| formula | symmetry | case | method | remark | result | observed |
|---|---|---|---|---|---|---|
| tetragonal S2Si | - | (001)-plane biaxial strain: +1.5%, cell clamped out of plane | DFT (LDA) | without LO-TO splitting | highest zone-center phonon frequency 540 cm⁻¹ | unstrained S2Si (bulk chain structure of edge-sharing tetrahedra, Ibam): highest zone-centre phonon = 630 cm⁻¹ (Raman) |
| tetragonal ClLaTe | No. 129 | -3.6% uniaxial deformation along [110], cell otherwise fixed | DFT-PBEsol | doubtful: the gap is so narrow that the bands may be inverted | mean electron effective mass 0.38 electron masses | - |
| Rb2PtC2 | P-3m1 | - | DFT-PBEsol | without LO-TO splitting | highest zone-center phonon frequency 1791 cm⁻¹ | highest zone-centre phonon = 1833 cm⁻¹ (powder, Raman) |
| tetragonal Ge2PbSi | No. 115 | -1.2% [100] uniaxial strain | DFT-PBEsol | - | lattice constant c 6.044 Å; density 6.149 g/cm³; mean distance to the nearest neighbour 2.501 Å; shortest distance from Si to its first shell of neighbours 2.438 Å; longest distance from Si to its first shell of neighbours 2.450 Å; mean transverse strain 0.376 % | - |
| rhombohedral Mg4MnO5 | No. 166 | - | DFT-PBE | doubtful | hole mass (harmonic mean over directions) 4.591 m_e | - |
| AlCZr2 MAX phase | No. 194 | -0.5% [0001] uniaxial strain | DFT-PBEsol | - | density of states within about 0.2 eV of the Fermi level 0.340 states/eV per atom; energy relative to the unstrained cell 0.294 meV/atom; uniaxial stress, positive in tension -1.026 GPa | - |
| MgZnAsCl | P3m1 | - | DFT-PBEsol | - | formation energy -0.48 eV per atom | - |
| monoclinic Al2B3N5 | No. 8 | - | DFT-PBEsol | - | formation energy -1.14 eV per atom | - |
| trigonal PtSe4Ti | No. 164 | - | rev-vdW-DF2 | - | density of states within about 0.4 eV of the Fermi level 0.326 states/eV per atom | - |
| tetragonal ordered Ba0.5Sr0.5TiO3 | No. 123 | shear strain of +4.5% between the [110] and [001] directions | DFT-PBE | doubtful | hole mass (harmonic mean over directions) 1.203 m_e | - |
| rhombohedral As2PtZn | No. 160 | - | DFT-PBE | - | density 7.527 g/cm³; mean distance to the nearest neighbour 2.427 Å; lattice constant a 4.084 Å; lattice constant c 18.80 Å; mean distance from the Zn site to its 4 nearest neighbours 2.476 Å | - |
| cubic CoMnPb | No. 216 | - | DFT-PBEsol | - | density 9.820 g/cm³; mean distance to the nearest neighbour 2.603 Å; lattice constant a 6.011 Å; mean distance from the Pb site to its 8 nearest neighbours 2.603 Å | - |